[rVV10] ordered InSe2.5S0.5 [P1], uniaxially strained by +2% along [001], zero transverse strain (remark: without LO-TO splitting): highest Γ-point phonon frequency = 264 cm⁻¹
[DFT-r2SCAN] Rb2KCu3Cl6 [C2/m]: mean high-frequency relative permittivity = 2.178, directionally averaged long-wavelength refractive index = 1.476
[DFT-r2SCAN] HgF2 [Fm-3m] (remark: doubtful: two programs disagree under PBEsol): Grüneisen γ(300 K) = 2.283
[DFT-PBEsol] PbCd5S6 [R3]: lowest zone-center optical phonon frequency (negative if imaginary) = 34.20 cm⁻¹, mean high-frequency relative permittivity = 6.445, directionally averaged long-wavelength refractive index = 2.539
[DFT-PBEsol] Cd2Zn3S2Se3 [R3m], -1% (11-20) biaxial strain: E_strain = 1.569 meV/atom, average of the two in-plane principal stresses (tension taken as positive) = -1.081 GPa
[PET-OMAD-S (machine-learned potential)] BaYPd2Al4 [Amm2] (remark: without LO-TO splitting): highest Γ-point phonon frequency = 334 cm⁻¹
[DFT-r2SCAN] Ca4SnPbTe6 [C2/m]: E_f = -1.4 eV atom⁻¹
[rVV10] HfZr3Se6Te2 [P3m1], +0.75% (0001) biaxial strain: lowest zone-center optical phonon frequency (negative if imaginary) = 15.86 cm⁻¹
[PET-OMat-S (machine-learned potential)] Cd4Co [I4/m], +0.75% (001) biaxial strain: E_strain = 0.292 meV/atom, average of the two in-plane principal stresses (tension taken as positive) = 0.305 GPa
[WC] Hg3SSe2 [P3m1]: E_f = -0.3 eV atom⁻¹
[DFT-r2SCAN] Co3Pt6Ni2Pd [P-1]: near-Fermi-level density of states (DOS, window half-width ≈ 0.4 eV) = 0.688 states/eV per atom, electron spin polarization in an energy window around EF = -45.02 %, Γ-point frequency of the computational cell's topmost phonon branch = 238.7 cm⁻¹, highest spin moment of any atom = 2.169 μ_B
[DFT-HSE06] Ti2MnFePt4 [Cmmm]: near-Fermi-level density of states (DOS, window half-width ≈ 0.4 eV) = 0.336 states/eV per atom, electron spin polarization in an energy window around EF = -14.34 %, Γ-point frequency of the computational cell's topmost phonon branch = 305.0 cm⁻¹, highest spin moment of any atom = 4.317 μ_B, mixing energy relative to TiFePt2 and TiMnPt2 in the I4/mmm structure = 3.451 meV/atom
[DFT-PBEsol] LaSc2InN4 [P4/mmm]: E_f = -1.1 eV atom⁻¹
[rVV10] SnPtS3Te [P3m1]: lowest zone-center optical phonon frequency (negative if imaginary) = 19.00 cm⁻¹
[DFT-r2SCAN] NbInSn [Cmcm]: E_f = 0.0 eV atom⁻¹
[AM05] Sr2Pb4Sb3As [Cm]: E_f = -0.5 eV atom⁻¹
[PET-MAD-S 1.6 (machine-learned potential)] beta-Sn [I4_1/amd], +0.5% [001] uniaxial strain: cell volume per atom = 28 Å^3/atom; vs measured: unstrained Sn (I41/amd): volume = 27.05 Å³/atom (diffraction)
[r2SCAN0] chalcostibite CuSbS2, -1% (001) biaxial strain: calculated energy band gap = 2.5 eV; vs measured: CuSbS2 (Pnma): optical gap = 1.4 eV (taken as an indirect edge, at an unstated temperature, by diffuse reflectance, on a powder)
[DFT-r2SCAN] Pb3SSe2 [P-3m1]: modulus of rigidity (Hill average) = 30.29 GPa, VRH Young's modulus = 76.48 GPa, c11 = 91.94 GPa, c12 = 28.28 GPa, c13 = 40.96 GPa
[DFT-r2SCAN] β-Ga2O3 [C2/m]: calculated energy band gap = 3.0 eV; vs measured: band gap = 4.6 eV (beta, monoclinic, powder, 300 K, diffuse reflectance)
[DFT-r2SCAN] KAlS2 [I-4m2] (remark: without LO-TO splitting): highest Γ-point phonon frequency = 498 cm⁻¹
[SCAN] PtPdAgZn [Pmmm]: cell volume per atom = 15 Å^3/atom
[B1WC] AlNbO4 [F-43m]: cell volume per atom = 23 Å^3/atom
[DFT-PBEsol] TiW3 [Cmcm]: electrical resistivity at 300 K = 9 uOhm cm